Calculated properties

Mg7Cd [P-6m2]; DFT-r2SCAN; calculated density 2.67 g/cm3; formation energy ΔE_cp relative to the most competing phases 10 meV atom⁻¹; cohesive energy E_c 1.66 eV per atom; DOS at the Fermi level 0.32 per eV per atom
T′-La2CuO4 [I4/mmm]; r2SCAN+rVV10; largest site-resolved magnetic moment 0.48 μ_B; saturation magnetization 0.00 T; min(E_non-FM) − E_FM -41 meV per magnetic atom [expt.: La2CuO4 (Cmce): ordered moment = 0.6 μB (for Cu, neutron diffraction)]
Ti4BaO9 [Pmmn, No. 59], Ag_i center; the study of a defect (r2SCAN, against HSE06's band edges); formation energy of the defect with the Fermi level at mid-gap, under growth conditions that favour it 1.15 eV; interstitial E_f at E_F = E_g/2 (elemental chemical potential) 1.15 eV
Mn2CuAl3 [Cmmm]; DFT-r2SCAN; shear modulus G 79 GPa; E 190 GPa
AgZnB4C16N16 [C2/m], (112) surface; r2SCAN+rVV10; surface energy per unit area 0.2 J/m²
GaMn5(041) slab [Cmmm, No. 65]; DFT-r2SCAN; work function φ 3.8 eV
Ga5Ra3 [P6_3/mmc, No. 194]; DFT-r2SCAN; incompressibility 35 GPa
Mn2Ni [Immm]; r2SCAN+rVV10, for its lowest face; γ_s 1.75 J/m²; electron work function 3.62 eV
Ru2P(210) slab [Pnma, No. 62]; DFT-r2SCAN; surface energy per unit area 1.9 J/m²
AlHf4P(111) slab [I422, No. 97]; r2SCAN+rVV10; surface energy per unit area 2.5 J/m²
Sn3Mg7O2 [Cmmm, No. 65]; DFT-r2SCAN; calculated density 4.34 g/cm3; formation energy ΔE_cp relative to the most competing phases 242 meV atom⁻¹; cohesive energy E_c 3.20 eV per atom; DOS at the Fermi level 0.22 per eV per atom
LiSb3O8 [C2/c, No. 15]; DFT-r2SCAN; cell volume per atom 11 Å³ per atom [expt.: LiSb3O8 (P21/c): volume = 11.20 Å³/atom (diffraction)]
Al3Ni2Y [P6/mmm, No. 191]; DFT-r2SCAN; incompressibility 123 GPa
AlLaBaO4 [P2_12_12_1, No. 19]; DFT-r2SCAN; energy of the self-trapped hole level above the valence band maximum 2.17 eV; self-trapping energy for holes 0.714 eV
Cu8GeS6 [Pmn2_1, No. 31]; DFT-HSE06; calculated minimum direct band gap 1.78 eV; calculated band-gap energy (incl. SOC) 1.77 eV
Ti3Hf2C4(001) slab [C2/m, No. 12]; DFT-r2SCAN; work function φ 3.3 eV
TiGe11N16 [Pm, No. 6]; r2SCANh; ΔE_f -0.3 eV per atom
In3Pt2(0001) slab [P-3m1, No. 164]; r2SCAN+rVV10; surface energy per unit area 1.3 J/m²
ZnPt8Pd2 [C2/m, No. 12], B_i center; DFT-r2SCAN; binding energy (BE) of one additional B atom 0.54 eV; relaxation volume of one B interstitial 8.8 Å³; ΔM_tot of the cell on adding one B atom 0.00 μ_B
Li2KPS4 [I-42m, No. 121]; DD-r2SCANH; E_g^dir − E_g (DD-r2SCANH) 0.00 eV
Rb2Pd3S4 [Fddd]; r2SCAN+rVV10; calculated density 4.74 g/cm3; formation energy ΔE_cp relative to the most competing phases -48 meV atom⁻¹; cohesive energy E_c 3.87 eV per atom
Al7Au4Y3(112) slab [C2/m, No. 12]; DFT-r2SCAN; work function φ 4.1 eV
HfLi2I6(2-1-16) slab [R-3, No. 148]; r2SCAN+D4; surface energy per unit area 0.2 J/m²
Au7Pd5(40-1) slab [C2/m, No. 12]; RPBE (remark: perhaps lowered by a distortion); surface energy per unit area 0.8 J/m²